{"formula": "Ti2WNi", "sg": "Fm-3m, No. 225", "xc": "PET-OMat-S (machine-learned potential)", "isotropic shear modulus μ (Hill approximation) [GPa]": 68.89, "VRH Young's modulus [GPa]": 181.9, "elastic stiffness constant C11 [GPa]": 270.6, "elastic stiffness constant C12 [GPa]": 117.5, "elastic stiffness constant C44 [GPa]": 64.21, "ν (Hill average)": 0.320}
{"formula": "ordered Cd2BeS0.5Te2.5", "sg": "P3m1, No. 156", "xc": "r2SCAN+D3(BJ)", "calculated energy band gap [eV]": 1.06}
{"formula": "NiPtTe10", "sg": "C2/m, No. 12", "xc": "GGA-PBEsol", "DOS within ~0.4 eV of EF [states/eV per atom]": 0.434, "isotropic shear modulus μ (Hill approximation) [GPa]": 23.54, "VRH Young's modulus [GPa]": 59.91, "highest zone-center phonon frequency of the computed cell [1/cm]": 224.3, "energy of mixing ΔE_mix (reference states: PtTe5 and NiTe5, both in space group P2/m) [meV per atom]": 2.211, "ν (Hill average)": 0.273}
{"formula": "LiCaN", "sg": "Pnma", "measured": "a = 8.471, b = 3.676, c = 5.537 Å (single crystal, single-crystal diffraction, on the paper's own axes)", "xc": "r²SCAN", "ρ_calc [g/cm³]": 2.372, "mean nearest-neighbour distance [Å]": 2.195, "unit cell dimension a [Å]": 8.491, "b lattice parameter [Å]": 3.649, "cell length c [Å]": 5.515, "average Ca-site bond length (4 nearest neighbors) [Å]": 2.466}
{"formula": "SrCaO2", "sg": "P4/mmm", "case": "at 8 GPa", "xc": "rigid-ion Morse (force field)", "volume per atom [Å3/atom]": 14.3}
{"formula": "Sc3ZnO", "sg": "Pm-3m, No. 221", "xc": "HSE", "DOS within ~0.2 eV of EF [states/eV per atom]": 0.353, "isotropic shear modulus μ (Hill approximation) [GPa]": 84.84, "VRH Young's modulus [GPa]": 201.3, "elastic stiffness constant C11 [GPa]": 217.4, "elastic stiffness constant C12 [GPa]": 51.90, "elastic stiffness constant C44 [GPa]": 86.28}
{"formula": "HfSi3CGe3", "sg": "Pmm2, No. 25", "xc": "HSE", "enthalpy of formation [eV per atom]": 0.10}
{"formula": "normal spinel Zn2SnO4", "sg": "Fd-3m", "case": "on the lattice of Zn2PbO4", "measured": "unstrained Zn2SnO4 (inverse spinel, Fd-3m): highest zone-centre phonon 667 cm⁻¹ (ceramic, 300 K, Raman spectroscopy)", "xc": "r²SCAN", "remark": "without LO-TO splitting", "ω_max(Γ) [1/cm]": 650}
{"formula": "CaFe2Si2", "sg": "I4/mmm, No. 139", "xc": "HSE", "remark": "doubtful", "volume per atom [Å3/atom]": 16.7}
{"formula": "PbGe7", "sg": "R3, No. 146", "xc": "GFN1-xTB (tight binding)", "lowest Γ-point phonon frequency excluding acoustic modes (imaginary reported as negative) [1/cm]": 35.42}
{"formula": "hexagonal InGaO3", "case": "(11-20) biaxial strain, ε∥ = +1.6%, ε⊥ = 0", "xc": "PET-OMat-S (machine-learned potential)", "strain energy [meV per atom]": 6.845, "half-trace of the in-plane stress tensor (compression negative) [GPa]": 5.484}
{"formula": "WRuRhPt", "sg": "Pmmm", "xc": "GGA-PBEsol", "DOS within ~0.2 eV of EF [states/eV per atom]": 0.807, "average Fermi velocity [10⁵ m/s]": 3.814, "isotropic shear modulus μ (Hill approximation) [GPa]": 181.1, "VRH Young's modulus [GPa]": 459.0, "direction-averaged ωp [eV]": 5.311, "direction-averaged ρλ [10⁻¹⁶ Ω m²]": 8.460}
{"formula": "MgScAu2", "sg": "Fm-3m", "xc": "r²SCAN", "enthalpy of formation [eV per atom]": -0.79}
{"formula": "NaRbKSb", "sg": "F-43m, No. 216", "xc": "r²SCAN", "remark": "doubtful", "hole effective mass mh* harmonically averaged over directions [mₑ]": 2.294}
{"formula": "MgHg2Se2Te", "sg": "Imm2", "xc": "N12", "volume per atom [Å3/atom]": 30.3}
{"formula": "hcp Co", "sg": "P63/mmc, No. 194", "case": "shear strain of +4.5% between the [1-100] and [0001] directions", "measured": "unstrained Co (P63/mmc): saturation moment per atom 1.72 μB (extrapolated to 0 K)", "xc": "LDA (VWN)", "net spin moment [μB/atom]": 1.54}